PBE gives Ag3Ta [Pm-3m] a density of electronic states g(E) within roughly 0.2 eV on either side of the Fermi level of 1.872 states/eV per atom.
PBEsol predicts that rock-salt CsCl [Fm-3m] (+2% biaxial strain in the (001) plane, other dimensions held) has a static εr of 6.7. In the lab, unstrained CsCl (Pm-3m) shows a static permittivity of 7.2.
GFN1-xTB (tight binding) gives BP [P-6m2] (remark: without LO-TO splitting) a top zone-centre optical mode of 922 cm⁻¹. In experiments on BP (zinc blende, F-43m), the highest zone-centre phonon is 794 cm⁻¹ (300 K, Raman scattering).
MACE-MPA-0 (machine-learned potential) predicts that ordered HfS1.75Se0.25 [R3m] has a mean atomic volume of 23.7 Å^3/atom.